{"compound": "Mg2AuInS4", "space_group": "I-42m, #121", "method": "DFT-PBEsol", "directional harmonic mean hole mass ⟨1/m_h*⟩⁻¹ [m₀]": 0.440}
{"compound": "Cd2GeSe4", "space_group": "Aem2, #39", "method": "DFT (LDA)", "remark": "doubtful: it includes the strain energy of another functional's geometry", "formation energy per atom [eV per atom]": -0.32}
{"compound": "Mo4Pd4AgAu3", "space_group": "C2, #5", "method": "DFT-PBEsol", "formation energy per atom [eV per atom]": 0.07}
{"compound": "wurtzite CdSe", "space_group": "P63mc", "method": "rev-vdW-DF2", "incompressibility [GPa]": 48, "measured": "bulk modulus 53 GPa (wurtzite)"}
{"compound": "Y2Co6Al3B", "space_group": "P-6m2", "method": "DFT-r2SCAN", "electronic density of states near the Fermi level (within about 0.4 eV) [states/eV per atom]": 0.679, "electron spin polarization in an energy window around E_F [%]": -39.89, "highest spin moment of any atom [Bohr magnetons]": 0.856}
{"compound": "MnFe14Si", "space_group": "Cmmm, #65", "method": "DFT-PBEsol", "electronic density of states near the Fermi level (within about 0.4 eV) [states/eV per atom]": 1.017, "electron spin polarization in an energy window around E_F [%]": 27.29, "highest spin moment of any atom [Bohr magnetons]": 2.247}
{"compound": "MoN", "space_group": "Pnma, #62", "system": "uniaxial strain ε = -0.8% along [001]", "method": "DFT-r2SCAN", "lattice parameter a [Å]": 5.646, "unit-cell edge length b [Å]": 2.859, "unit-cell edge length c [Å]": 4.982, "ρ_calc [g/cm³]": 9.082, "mean nearest-neighbour distance [Å]": 2.151, "shortest Mo–X distance (X in the first shell) [Å]": 2.151, "measured": "unstrained MoN (hexagonal): density 9.18 g/cm³ (theoretical density)"}
{"compound": "Ca2Pd2Zn", "space_group": "Immm, #71", "method": "DFT-PBEsol", "lowest zone-centre optic mode frequency (negative when imaginary) [cm^-1]": 93.93}
{"compound": "Hf4ZrRh", "space_group": "P4/mmm, #123", "system": "uniaxial strain ε = -1% along [001]", "method": "DFT (LDA)", "electronic density of states near the Fermi level (within about 0.2 eV) [states/eV per atom]": 1.046}
{"compound": "Hf2TaWNi2Si6", "space_group": "Cm, #8", "method": "DFT-r2SCAN", "remark": "doubtful: the average over energy may be far from the value at the Fermi level itself, and can even change the other way", "electronic density of states near the Fermi level (within about 0.4 eV) [states/eV per atom]": 0.444}
{"compound": "Y6Ir3CoNi2Zn3", "space_group": "Imm2, #44", "system": "uniaxial strain ε = -0.75% along [001]", "method": "DFT-PBEsol", "atomic volume [Å³/atom]": 18.6}
{"compound": "L10 VRh", "system": "at a pressure of 12 GPa", "method": "AM05", "electronic density of states near the Fermi level (within about 0.2 eV) [states/eV per atom]": 1.017, "⟨v_F⟩ [10⁵ m/s]": 4.683}
{"compound": "Hf4GaSe8", "space_group": "F-43m, #216", "method": "DFT (LDA)", "electronic density of states near the Fermi level (within about 0.4 eV) [states/eV per atom]": 0.451}
{"compound": "LaKF4", "space_group": "P4/mmm, #123", "method": "PET-MAD-S 1.6 (machine-learned potential)", "polycrystalline shear modulus in the Voigt-Reuss-Hill approximation [GPa]": 31.62, "E_VRH [GPa]": 80.36, "single-crystal elastic constant C11 [GPa]": 127.4, "single-crystal elastic constant C12 [GPa]": 39.59, "single-crystal elastic constant C13 [GPa]": 30.39, "single-crystal elastic constant C33 [GPa]": 83.44}
{"compound": "LiAgCuTaTe4", "space_group": "P222, #16", "method": "DFT-PBEsol", "atomic volume [Å³/atom]": 29.8}
{"compound": "CsAgF4", "space_group": "P4/mmm, #123", "method": "RPA@r²SCAN", "formation energy per atom [eV per atom]": -1.64}
{"compound": "Hf2Mn3Fe", "space_group": "R-3m, #166", "system": "+2.25% biaxial strain in (10-10), no Poisson relaxation", "method": "DFT-PBEsol", "calculated band gap [eV]": 0.00}
{"compound": "In5Ga3Te4Se4", "space_group": "P3m1, #156", "system": "biaxially strained by -1.5% in the (0001) plane", "method": "rev-vdW-DF2", "energy difference ΔE with respect to the unstrained lattice [meV per atom]": 3.225, "half-trace of the in-plane stress tensor (compression negative) [GPa]": -1.058}
{"compound": "SnO", "space_group": "Cmce, #64", "system": "at a pressure of 4 GPa", "method": "HSE06+D3", "electron effective mass [m₀]": 0.25}
{"compound": "NaLiTa2O6", "space_group": "R3, #146", "system": "R3 configuration, 50% heteroatomic pairs", "method": "evGW0@r²SCAN", "calculated band gap [eV]": 4.64}
{"compound": "Fr2KI3", "space_group": "P-3m1, #164", "system": "P3m1 configuration, 33% heteroatomic pairs", "method": "PET-MAD-S 1.6+D3(BJ) (machine-learned potential)", "incompressibility [GPa]": 10}
{"compound": "FePt2B", "space_group": "Pnma", "system": "on the lattice of FeCo2B", "method": "DFT-r2SCAN", "magnetic moment [μB per atom]": 0.57}
{"compound": "CaSbO3", "space_group": "C2/m", "system": "on the lattice of SrSbO3", "method": "DFT-r2SCAN", "electron effective mass [m₀]": 0.44}
{"compound": "In4Sn4Bi3Sb", "space_group": "P-43m, #215", "system": "at a pressure of 1 GPa", "method": "DFT-HSE06", "calculated band gap [eV]": 0.00}
{"compound": "Nb2PdSe4", "space_group": "C2/m, #12", "method": "HISS", "calculated band gap [eV]": 0.00}
{"compound": "Fe4CoNi2", "space_group": "Fmm2, #42", "system": "biaxially strained by +1% in the (001) plane", "method": "DFT-r2SCAN", "electronic density of states near the Fermi level (within about 0.2 eV) [states/eV per atom]": 0.678, "electron spin polarization in an energy window around E_F [%]": -59.65, "highest spin moment of any atom [Bohr magnetons]": 2.934, "energy difference ΔE with respect to the unstrained lattice [meV per atom]": 2.543, "half-trace of the in-plane stress tensor (compression negative) [GPa]": 3.414}
{"compound": "CI3F3Si", "space_group": "C2/m, #12", "system": "at a pressure of 4.5 GPa", "method": "PET-OMAD-S+D3(BJ) (machine-learned potential)", "atomic volume [Å³/atom]": 21.1}
{"compound": "Ti3IrNi3Si5", "space_group": "R3m, #160", "system": "biaxially strained by -1% in the (0001) plane", "method": "DFT-r2SCAN", "strain perpendicular to the (0001) plane [%]": 0.919}
{"compound": "Hf2NiSi2", "space_group": "C2/m, #12", "method": "DFT-HSE06", "electronic density of states near the Fermi level (within about 0.2 eV) [states/eV per atom]": 0.388}
{"compound": "Sr4Ni3PdIn4", "space_group": "Pm", "method": "MACE-MPA-0 (machine-learned potential)", "formation energy per atom [eV per atom]": -0.36}
{"compound": "Ta4Pt5Pd", "space_group": "P4/mmm", "method": "MS1", "electronic density of states near the Fermi level (within about 0.2 eV) [states/eV per atom]": 0.643}
{"compound": "Pd5Ag", "space_group": "C2/m, #12", "system": "+2% biaxial strain in (001), no Poisson relaxation", "method": "DFT (LDA)", "electronic density of states near the Fermi level (within about 0.2 eV) [states/eV per atom]": 1.720, "energy difference ΔE with respect to the unstrained lattice [meV per atom]": 15.89, "half-trace of the in-plane stress tensor (compression negative) [GPa]": 8.334}